{"formula": "Al2NP", "sg": "P3m1", "case": "+0.5% biaxial strain in the (0001) plane", "xc": "SevenNet-l3i5 (machine-learned potential)", "strain energy Es [meV atom⁻¹]": 0.447, "average in-plane stress (tensile positive) [GPa]": 0.976}
{"formula": "ScIn2YN4", "sg": "P3m1", "xc": "GGA-PBEsol", "mean atomic volume [Å³ per atom]": 15.5}
{"formula": "In2AlGaO6", "sg": "R3", "xc": "GGA-PBE", "hole effective mass (harmonic mean over directions) [mₑ]": 1.745}
{"formula": "Zr2GeSiO8", "sg": "I-4", "case": "-1.5% biaxial strain in the (110) plane", "xc": "GGA-PBEsol", "mean atomic volume [Å³ per atom]": 10.0}
{"formula": "ZrTaGe2", "sg": "Pmmm", "xc": "PET-OMAD-S (machine-learned potential)", "bulk modulus B0 [GPa]": 142}
{"formula": "Sc3GaO6", "sg": "R3", "xc": "DFT-LDA", "average electron effective mass [mₑ]": 1.67}
{"formula": "SrZrSb2", "sg": "R-3m", "xc": "GGA-PBEsol", "mean atomic volume [Å³ per atom]": 29.0}
{"formula": "Sc2AgSn", "sg": "F-43m", "xc": "DFT-LDA", "formation energy [eV per atom]": -0.15}
{"formula": "ordered PbSe0.5Te0.5", "sg": "R-3m", "case": "at 0.5 GPa", "xc": "PET-MAD-S 1.6 (machine-learned potential)", "remark": "without LO-TO splitting", "highest optical phonon frequency at Γ [1/cm]": 122}
{"formula": "Y4BiAsO4", "sg": "C2/m", "case": "-4.5% uniaxial strain along [010]", "xc": "MS2", "mean atomic volume [Å³ per atom]": 18.7}
{"formula": "HfS2", "case": "ultrathin sheet", "xc": "HSE", "VBM depth below vacuum [eV]": 7.01}
{"formula": "TiS3", "case": "ultrathin sheet", "xc": "HSEsol", "VBM depth below vacuum [eV]": 5.85}
{"formula": "GeSi2", "sg": "P3m1", "case": "on the lattice of SnSi2", "xc": "GGA-PBEsol", "Voigt–Reuss–Hill shear modulus [GPa]": 47.90, "isotropic Young's modulus in the Voigt–Reuss–Hill (VRH) scheme [GPa]": 99.93, "stiffness matrix element C11 [GPa]": 104.4, "stiffness matrix element C12 [GPa]": 5.47, "stiffness matrix element C13 [GPa]": 0.28}
{"formula": "InScO3", "sg": "P3m1", "case": "+2.4% biaxial strain in the (11-20) plane", "xc": "r²SCAN", "mean atomic volume [Å³ per atom]": 12.1}
{"formula": "GaAl3B2P6", "sg": "Cm", "case": "-4.5% biaxial strain in the (100) plane, other dimensions held", "xc": "PET-MAD-S 1.6 (machine-learned potential)", "strain energy Es [meV atom⁻¹]": 55.05, "average in-plane stress (tensile positive) [GPa]": -12.34}
{"formula": "FeCoPdNi", "sg": "Pmmm", "case": "-3% biaxial strain in the (100) plane", "xc": "EAM (force field)", "mean atomic volume [Å³ per atom]": 12.1}
{"formula": "CuCr2O4", "sg": "Fd-3m", "xc": "DFT-LDA", "net magnetization [μB per atom]": 0.71, "experiment": "CuCr2O4 (phase not stated): saturation moment per atom 0.1 μB (4.2 K, at 7400 Oe, saturation magnetisation)"}
{"formula": "FeGeO3", "sg": "C2/c", "case": "+1.5% biaxial strain in the (001) plane", "xc": "PET-OMat-S (machine-learned potential)", "remark": "doubtful: it relaxed to a cell whose proportions differ from the given one's by over 8%", "mean atomic volume [Å³ per atom]": 12.1, "experiment": "unstrained FeGeO3 (C2/c): volume 11.36 Å³/atom (diffraction)"}
{"formula": "NaAs", "sg": "P4/mmm", "xc": "GGA-PBEsol", "ρ [g/cm^3]": 4.139, "mean nearest-neighbor separation [Å]": 2.950, "lattice parameter a [Å]": 2.950, "unit cell dimension c [Å]": 4.515, "average distance from the As site to its 12 nearest neighbors [Å]": 3.032}
{"formula": "BaMn2Sb2", "sg": "I4/mmm", "xc": "PET-OMat-S (machine-learned potential)", "remark": "doubtful: it relaxed to a cell whose proportions differ from the given one's by over 8%", "mean atomic volume [Å³ per atom]": 26.9}
{"formula": "MgCdZn2O4", "sg": "Pm", "xc": "r²SCAN+rVV10", "calculated band gap [eV]": 1.14}
{"formula": "Hf2ZrTiO8", "sg": "Amm2", "xc": "GGA-PBEsol", "formation energy [eV per atom]": -3.36}
{"formula": "ordered Ge0.1Si0.9", "sg": "R3m", "xc": "PET-OMAD-S (machine-learned potential)", "mean atomic volume [Å³ per atom]": 20.3}
{"formula": "CoPtNi2Si4", "sg": "Pm", "xc": "SevenNet-l3i5 (machine-learned potential)", "remark": "without LO-TO splitting", "highest optical phonon frequency at Γ [1/cm]": 383}
{"formula": "Sn2Ge2SSe3", "sg": "Pm", "xc": "r²SCAN+rVV10", "average electron effective mass [mₑ]": 0.32}
{"formula": "TaMoS4", "sg": "P-6m2", "case": "-0.75% biaxial strain in the (0001) plane", "xc": "rev-vdW-DF2", "mean atomic volume [Å³ per atom]": 18.4}
{"formula": "PtPd2NiSi4", "sg": "Pm", "case": "+2% uniaxial strain along [010]", "xc": "GGA-PBEsol", "calculated band gap [eV]": 0.00}
{"formula": "B2NP", "sg": "R3m", "xc": "PET-OMAD-S (machine-learned potential)", "remark": "without LO-TO splitting", "highest optical phonon frequency at Γ [1/cm]": 995}
{"formula": "ordered GaSb0.75As0.25", "sg": "P3m1", "xc": "GGA-PBE", "ρ [g/cm^3]": 5.249, "mean nearest-neighbor separation [Å]": 2.613, "lattice parameter a [Å]": 4.304, "unit cell dimension c [Å]": 14.18, "average distance from the Sb site to its 4 nearest neighbors [Å]": 2.668}
{"formula": "cubic perovskite PbTiO3", "xc": "r²SCAN", "mean atomic volume [Å³ per atom]": 12.2, "experiment": "PbTiO3 (P4mm): volume 12.66 Å³/atom (90 K, diffraction)"}
{"formula": "HfZr4TiN6", "sg": "Pm", "xc": "MACE-MPA-0 (machine-learned potential)", "Voigt–Reuss–Hill shear modulus [GPa]": 131.9, "isotropic Young's modulus in the Voigt–Reuss–Hill (VRH) scheme [GPa]": 337.9}
{"formula": "hexagonal BN", "case": "+1.8% shear strain between [1-100] and [11-20]", "xc": "rev-vdW-DF2", "strain energy Es [meV atom⁻¹]": 3.089, "shearing stress [GPa]": 6.113}